Simulation summary

Task: estimate the PBE result for vacancy-ordered double perovskite Rb2HfCl6 (remark: without LO-TO splitting).
Answer: ω_max(Γ) 318 cm-1

Task: estimate the PET-OMat-S (machine-learned potential) result for Ge6SSe3Te2 (C2/m).
Answer: enthalpy of formation -0.14 eV/atom

Task: estimate the PBEsol result for Pb4S3Se (R-3m) (-2.4% uniaxial strain along [0001]).
Answer: V/N 26.1 A^3/atom

Task: estimate the EAM (force field) result for L11 NiCu (R-3m) (-2% biaxial strain in the (0001) plane).
Answer: strain energy Es 10.54 meV per atom and mean in-plane stress (negative in compression) -7.862 GPa

Q: What does MACE-MPA-0 (machine-learned potential) give for LaBeSbO (P4/nmm) (remark: doubtful: the cell is unstable against strain in DFT)?
A: The elastic constant C44 is 12.37 GPa, the Poisson's ratio (Voigt–Reuss–Hill average) is 0.362, the longitudinal sound velocity vl (polycrystalline) is 4.234 km/s, the speed of sound (shear waves, polycrystal) is 1.967 km/s and the Debye temperature from elastic constants is 243.8 K.

Q: What does PBE+D3(BJ) give for WTiS2Te2 (P-6m2)?
A: The density is 7.410 g/cc, the average nearest-neighbor distance is 2.600 Å, the a-axis lattice constant is 3.260 Å, the c lattice constant is 13.42 Å and the avg. NN distance at the Ti site (6 neighbors) is 2.769 Å.

Q: What does PBE give for GaAl5N6 (P3m1)?
A: The calculated energy band gap is 3.56 eV.

Task: estimate the PBE+U result for TlCoVO4 (Cm).
Answer: total magnetic moment per atom 0.00 μB/atom

Task: estimate the HSE06@PBE result for Hf3Zr2S10 (P-3m1) (+4.5% shear strain between [1-100] and [11-20]).
Answer: calculated minimum direct band gap 2.362 eV

Task: estimate the MACE-MPA-0 (machine-learned potential) result for HfZrTi2N4 (Cccm).
Answer: V/N 10.8 A^3/atom

Task: estimate the PBEsol result for Ga4PAs2Sb (I-42m).
Answer: average electron effective mass 0.04 m₀

Q: What does PBEsol give for MnFe2 (C2/m) (+0.75% biaxial strain in the (001) plane)?
A: The a-axis lattice constant is 7.773 Å, the unit-cell edge length b is 3.467 Å, the c lattice constant is 2.443 Å, the density is 8.817 g/cc, the average nearest-neighbor distance is 2.426 Å and the shortest center-to-vertex distance in the Fe coordination polyhedron is 2.417 Å.

Q: What does LDA give for GeGa2Te4 (I-4m2)?
A: The mean density of states in a window of roughly ±0.2 eV centred on EF is 0.587 states/eV per atom.

Q: What does CHGNet 0.3.0 (machine-learned potential) give for In4AsN3 (P-43m) (-0.75% uniaxial strain along [001])?
A: The V/N is 19.0 A^3/atom.

Q: What does vdW-DF2 give for C (R-3m) (+1% uniaxial strain along [1-100])?
A: The strain energy Es is 2.708 meV per atom and the uniaxial stress (tension positive) is 9.279 GPa.

Q: What does HSE06@PBE give for In2Ga2AlN5 (I-4m2)?
A: The calculated energy band gap is 1.54 eV.

Task: estimate the optB86b-vdW result for MgCd2SnO4 (Amm2) (+2% uniaxial strain along [010]).
Answer: average electron effective mass 0.38 m₀

Task: estimate the optB88-vdW result for BN (P-6m2) (+3% biaxial strain in the (0001) plane, other dimensions held) (remark: without LO-TO splitting).
Answer: ω_max(Γ) 1215 cm-1
When unstrained BN (hexagonal, AA' stacking, P63/mmc) is measured, the highest zone-centre phonon is 1366 cm⁻¹ (Raman spectroscopy).

Task: estimate the PBE result for TlGaSeTe (Fmmm) (-1% uniaxial strain along [100]).
Answer: a-axis lattice constant 6.673 Å, unit-cell edge length b 11.86 Å, c lattice constant 12.12 Å, density 6.661 g/cc, average nearest-neighbor distance 2.740 Å and shortest center-to-vertex distance in the Tl coordination polyhedron 3.336 Å

Task: estimate the r²SCAN result for Mn3Co3Pt2 (P4mm) (remark: not the ground state).
Answer: V/N 13.5 A^3/atom

Q: What does vdW-DF-cx give for La2Ir2Ga3Sb3 (Cm) (+2% biaxial strain in the (001) plane, other dimensions held)?
A: The calculated energy band gap is 0.00 eV.

Q: What does PBE give for theta-Al2O3 (+1% uniaxial strain along [010])?
A: The V/N is 9.7 A^3/atom.
As measured, unstrained Al2O3 (C2/m) has a volume of 9.37 Å³/atom (diffraction).

Task: estimate the PET-OMAD-S (machine-learned potential) result for In4GaAlN6 (P3m1).
Answer: B0 145 GPa

Q: What does LAK give for SnGe (F-43m)?
A: The Voigt–Reuss–Hill shear modulus is 35.06 GPa, the E_VRH is 84.37 GPa, the elastic constant C11 is 81.18 GPa, the elastic constant C12 is 30.44 GPa and the elastic constant C44 is 43.55 GPa.

Q: What does PBE0@PBE give for a 2D form of Sn2ZrPtS4Se4 (+1.5% uniaxial strain in its plane, at right angles to a shortest lattice vector)?
A: The calculated minimum direct band gap is 1.804 eV.

Task: estimate the PBE result for KLaZrTiO6 (P2/m).
Answer: shortest center-to-vertex distance in the Zr coordination polyhedron 2.033 Å and maximum first-shell Zr–neighbour separation r_max 2.122 Å

Q: What does PW91 give for CdZnSSe (R3m)?
A: The calculated minimum direct band gap is 1.028 eV.
Experiment gives Cd0.5Zn0.5S0.5Se0.5 (wurtzite, P63mc) a band gap of 2.45 eV (film, 300 K, optical transmission).

Q: What does rev-vdW-DF2 give for SnF4 (I4/mmm) (+1.6% biaxial strain in the (001) plane, other dimensions held)?
A: The average electron effective mass is 0.59 m₀.

Q: What does PBE give for MgZn2O3 (P6_3mc) (remark: doubtful: it includes the strain energy of another functional's geometry)?
A: The E_rel (reference: P3m1 ordering, 33% unlike pairs) is 0.204 meV per atom.

Task: estimate the PBEsol result for Na2TaNbO6 (R-3) (remark: doubtful: two programs disagree under PBEsol).
Answer: hole effective mass (harmonic mean over directions) 3.473 m₀

Q: What does PBE give for CaZnO2 (P-4m2)?
A: The calculated energy band gap is 1.90 eV.

Task: estimate the LAK result for WGeSi (I4mm).
Answer: mean density of states in a window of roughly ±0.2 eV centred on EF 0.099 states/eV per atom